DFT results

* NaCl-type BaS: MACE-MPA-0+D3(BJ) (machine-learned potential) longitudinal sound velocity v$_l$ (polycrystalline) 4.347 km s⁻¹, v$_t$ (polycrystal) 2.490 km s⁻¹, Debye characteristic temperature from elastic data 257.4 K
* rock-salt VC (space group Fm-3m): LDA volume per atom 8.5 Å3/atom; vs experimental value: volume = 9.14 Å³/atom (diffraction)
* zinc-blende CdS (space group F-43m): GGA-PBEsol C44 26.08 GPa, Poisson's ratio (Voigt–Reuss–Hill average) 0.370, longitudinal sound velocity v$_l$ (polycrystalline) 4.185 km s⁻¹, v$_t$ (polycrystal) 1.903 km s⁻¹, Debye characteristic temperature from elastic data 218.9 K; vs experimental value: CdS (hexagonal, P63mc): Poisson's ratio = 0.38 (polycrystal, 293 K); CdS (wurtzite, P63mc): longitudinal speed of sound = 4.24 km/s, transverse speed of sound = 1.84 km/s, Debye temperature = 220 K
* NaCl-type SrTe, (110) biaxial strain, ε = -1.2%: PBEsol on HSE06 bands + spin-orbit coupling orientation-averaged electron mobility at 300 K 76.11 cm2/V·s, electron mobility at 300 K averaged over directions in the strained plane 76.08 cm2/V·s, out-of-plane component of the electron mobility μ$_n$ under in-plane strain (300 K) 76.16 cm2/V·s, directionally averaged hole mobility at 300 K 62.72 cm2/V·s, mean mobility of holes parallel to the strained plane at 300 K 68.30 cm2/V·s, μ$_h$ (300 K, perpendicular to the strained plane) 51.55 cm2/V·s
* zinc-blende GaP (space group F$\bar{4}$3m), at 1 GPa: GGA-PBEsol cell length a 5.415 angstrom, ρ$_{calc}$ 4.213 g/cm³, average nearest-neighbor distance ⟨d$_{NN}$⟩ 2.345 angstrom, minimum distance from Ga to its nearest neighbors 2.345 angstrom, largest Ga–ligand distance in the first coordination shell 2.345 angstrom, volumetric change -1.127 %; vs experimental value: GaP (zincblende, F-43m) at ambient pressure: a = 5.451 Å (300 K), density = 4.13 g/cm³ (300 K)
* fluorite-type SrCl$_2$: revPBE+D3 volume per atom 29.6 Å3/atom; vs experimental value: volume = 28.30 Å³/atom (diffraction)
* RhPt3 (space group Pm-3m): PET-OMAD-S (machine-learned potential) v$_t$ (polycrystal) 2.086 km s⁻¹, Debye characteristic temperature from elastic data 285.9 K
* C15 Au$_2$Bi: PET-OMAD-S (machine-learned potential) Voigt–Reuss–Hill shear modulus 25.20 GPa, polycrystalline Young's modulus (Hill) 70.66 GPa, C11 147.5 GPa, C12 106.3 GPa, C44 28.86 GPa, Poisson's ratio (Voigt–Reuss–Hill average) 0.402